DFT results

Co2B in I4/mcm, (001) surface by r2SCAN → WF 5.2 eV
MgGa2SnN4 in I-42m by r2SCAN → volume per atom 13 Å³ per atom
CaBe2As2 in P-3m1 by r2SCAN → compression modulus 75 GPa
Ca2Zn7Al in P-4m2, (112) surface by r2SCAN → surface energy 0.9 J/m2
Sr2ZnSn3(10-14) surface in P63/mmc by r2SCAN → surface energy 0.7 J/m2
Fe3Ir5 in Cmmm by r2SCAN → largest atom-resolved magnetic moment 3.24 μB, magnetization 0.00 T, absolute value of the spin polarization at E_F 0.00 %, FM stabilisation energy against the most favourable competing order -130 meV per magnetic atom
Mn4SnSb3 in P-6m2 by r2SCAN → compression modulus 55 GPa
GaCr3S6 in P3m1 by r2SCAN (remark: the magnetic order is undecided) → total magnetic moment per atom 0.1 μB/atom
Zn3Ta2O8 in C2/c by the RPA on the volume (on r²SCAN's orbitals) → RPA equilibrium volume 12.30 Å³ per atom [experiment: volume = 12.26 Å³/atom (diffraction)]
RbLiCdO2 in C2/m by r2SCAN → volume per atom 16 Å³ per atom
Ba2GeS4 in Pnma by r²SCAN+rVV10 → density 4.20 g/cc, energy relative to competing phases 15 meV per atom, energy of cohesion 4.70 eV per atom [experiment: density = 4.15 g/cm³ (orthorhombic)]
PdSe2 in C2/c by r2SCAN → volume per atom 21 Å³ per atom [experiment: PdSe2 (Pbca): volume = 21.20 Å³/atom (diffraction)]